{"compound": "Ga2In4Se5S", "space_group": "P3m1, trigonal", "system": "uniaxially strained by -1.2% along [1-100]", "method": "HSE06+D3", "volume [Å³/atom]": 27.5}
{"compound": "C24H56BiI9N4", "space_group": "P-1, triclinic", "system": "uniaxially strained by -1.5% along [010]", "method": "r2SCAN", "remark": "doubtful: the cell isn't fully relaxed", "volume [Å³/atom]": 12.7, "expt.": "unstrained C24H56BiI9N4 (P-1): volume = 12.49 Å³/atom (290 K, diffraction)"}
{"compound": "SiCl2F3I", "space_group": "Cmce, orthorhombic", "system": "under 2 GPa pressure", "method": "HSE06+D3(BJ)", "volume [Å³/atom]": 20.0}
{"compound": "C11H20P2O3", "space_group": "P1, triclinic", "method": "r²SCAN+D3(BJ)", "remark": "doubtful: the cell isn't fully relaxed", "lowest optical phonon at the zone centre (negative if imaginary) [cm⁻¹]": 38.20, "mean electronic relative permittivity": 2.595, "long-wavelength refractive index (mean over directions)": 1.611}
{"compound": "SnAg2PbS4", "space_group": "I222, orthorhombic", "method": "PBEsol", "remark": "doubtful: it relaxed to a cell whose proportions differ from the given one's by over 8%", "formation energy [eV/atom]": -0.29}
{"compound": "Cd2BaCs2Se4", "space_group": "C2/m, monoclinic", "method": "r2SCAN", "shear modulus (Hill average) [GPa]": 11.77, "Young's modulus (Hill average) [GPa]": 29.56, "Poisson's ratio (Hill average)": 0.256, "longitudinal speed of sound in a polycrystal [km/s]": 2.718, "transverse speed of sound in a polycrystal [km/s]": 1.558}
{"compound": "Cr3Ge", "space_group": "Fm-3m, cubic", "method": "LDA (VWN)", "net magnetic moment [μB/atom]": 0.00}
{"compound": "CdAl4As2P2S", "space_group": "Pm", "method": "GLLB-SC", "calculated band gap [eV]": 2.56}
{"compound": "WN", "space_group": "P63/mmc", "method": "r2SCAN", "volume [Å³/atom]": 10.1, "expt.": "WN (P-6m2): volume = 10.23 Å³/atom (diffraction)"}
{"compound": "C8H8Br4", "space_group": "P2_1/c, monoclinic", "system": "ε_biax = +0.75% in the (001) plane", "method": "TPSSh", "calculated smallest direct gap [eV]": 4.365}
{"compound": "Ag4YBa", "space_group": "F-43m, cubic", "method": "r²SCAN-L", "density of states within about 0.2 eV of the Fermi level [states/eV per atom]": 0.779}
{"compound": "In4GaSb2As3", "space_group": "Cm", "method": "PET-OMAD-S (machine-learned potential)", "lowest optical phonon at the zone centre (negative if imaginary) [cm⁻¹]": 38.04}
{"compound": "PbCu2As2", "space_group": "I-42d, tetragonal", "method": "PBEsol", "reflectance at 589 nm [%]": 47.25, "refractive index at 589 nm": 2.754, "extinction coefficient at 589 nm": 2.606, "refractive index at 193 nm": 1.090, "extinction coefficient at 193 nm": 2.127}
{"compound": "β-O", "space_group": "R-3m", "system": "at 1 GPa", "method": "r²SCAN+D3(BJ)", "largest spin moment on one atom [μB]": 0.833}
{"compound": "AlNa2H5", "space_group": "P4/mmm, tetragonal", "method": "HSE06+BSE", "median energy of the optical transitions [eV]": 5.476}
{"compound": "C4H4GaI3N2", "space_group": "P-1, triclinic", "method": "HSE06+D3(BJ)", "remark": "doubtful: it includes the strain energy of another functional's geometry", "formation energy [eV/atom]": -0.27}
{"compound": "NbLa2KO6", "space_group": "R3, rhombohedral", "method": "HSE06", "calculated smallest direct gap [eV]": 5.412, "median energy of the optical transitions [eV]": 9.759}
{"compound": "Ga2ZnS2TeSe", "space_group": "P1, triclinic", "method": "SevenNet-l3i5 (machine-learned potential)", "volume [Å³/atom]": 25.2}
{"compound": "CdHg4Se5", "space_group": "I-4", "system": "-4.5% biaxial strain in the (001) plane", "method": "B3PW91", "calculated smallest direct gap [eV]": 0.351}
{"compound": "GaRe2C", "space_group": "P6_3/mmc, hexagonal", "method": "r2SCAN", "volume [Å³/atom]": 12.5}
{"compound": "VTlF8", "space_group": "Amm2, orthorhombic", "system": "uniaxially strained by -1% along [001]", "method": "HSE06", "mean electron effective mass [m_e]": 0.55}
{"compound": "SnTiBa2S6", "space_group": "P4mm, tetragonal", "system": "ε_biax = -2.4% in the (001) plane", "method": "PBEsol", "calculated band gap [eV]": 0.00}
{"compound": "Rh2NpSi2", "space_group": "I4/mmm, tetragonal", "method": "PBEsol", "net magnetic moment [μB/atom]": 0.78}
{"compound": "SnZrTeS2Se", "space_group": "Cm, monoclinic", "method": "HSE06", "remark": "doubtful: it includes the strain energy of another functional's geometry", "formation energy [eV/atom]": -0.84}